SnSi3O8 (C2/m), at 9 GPa by WC → harmonic average of the effective mass of holes over crystal directions 1.305 m0
beta-Ta (P4₂/mnm, tetragonal) by PBEsol → mean atomic volume 18 Å3/atom; vs experiment: Ta (P-421m): volume = 18.41 Å³/atom (diffraction)
GeSi6 (R3m), +2% biaxial strain in the (0001) plane by TPSS (remark: doubtful: a label or description may not fit the structure that was computed) → electron effective mass m* 0.29 m0
GaAlP2 (P3m1), on the lattice of GaAlAs2 by PBE → stiffness matrix element C33 115.1 GPa, stiffness matrix element C44 36.89 GPa, νH 0.130, polycrystalline longitudinal elastic wave velocity vl 5.998 km s⁻¹, transverse sound velocity vt of the polycrystalline aggregate 3.911 km s⁻¹, ΘD (elastic) 444.8 K
hexagonal Li₃P by HSE06@PBE → calculated minimum direct band gap 2.873 eV
NbSnS₄ (P-3m1, trigonal) by PBE+D3(BJ) → enthalpy of formation -0.8 eV/atom
Ba₅Ni₂V₃O₁₄ (P-3m1, trigonal) by r2SCAN → maximum local spin moment 1.600 μB
ScYN2 (C2/m) by PBEsol → enthalpy of formation -1.9 eV/atom
W3MoGeSi7 (Amm2), +3% biaxial strain in the (010) plane by PET-OMat-S (machine-learned potential) → energy difference ΔE with respect to the unstrained lattice 29.49 meV/atom, average in-plane stress (tensile positive) 10.83 GPa
BiSbO₄ (Cmmm, orthorhombic), biaxial ε∥ = -0.8%, (001) plane by PBEsol → harmonic average of the effective mass of holes over crystal directions 0.669 m0, energy difference ΔE with respect to the unstrained lattice 1.641 meV/atom, average in-plane stress (tensile positive) -2.124 GPa
Zr₄SSe₆Te (P3m1, trigonal) by LDA (VWN) → DOS within ~0.4 eV of EF 0.192 states/eV per atom
CdTa₂O₆ (P4₂/mnm, tetragonal) by LDA (remark: doubtful: it includes the strain energy of another functional's geometry) → enthalpy of formation -2.8 eV/atom